Experiment gives Ca2BN2Cl (Pnma) a volume of 16.94 Å³/atom (diffraction). With PBEsol, we obtain for Ca<sub>2</sub>BN<sub>2</sub>Cl (space group Pnma, No. 62) an atomic volume of 16.6 Å^3/atom. With PBE, we obtain for LiVMoCl<sub>6</sub> (space group Fdd2, No. 43) an atomic volume of 22.3 Å^3/atom. Calculations on CsCuMn<sub>2</sub>S<sub>3</sub> (space group Fmmm, No. 69) with PBE yield an atomic volume of 24.6 Å^3/atom. Calculations on NbNF (space group Pmmn) with r2SCAN+rVV10 yield an atomic volume of 12.6 Å^3/atom. Calculations on RbVF<sub>4</sub> (space group P4/mmm, No. 123) with r2SCAN+U yield an atomic volume of 16.3 Å^3/atom. Calculations on NaCrH4 (space group P21) with HSE06 yield an atomic volume of 10.0 Å^3/atom. With r2SCAN, we obtain for Y<sub>13</sub>Ni<sub>2</sub>Ga<sub>4</sub> (space group Immm, No. 71) (NM calculation) an atomic volume of 27.5 Å^3/atom. With r2SCAN, we obtain for Pt2B (space group Cmc21) (no spin) an atomic volume of 13.3 Å^3/atom.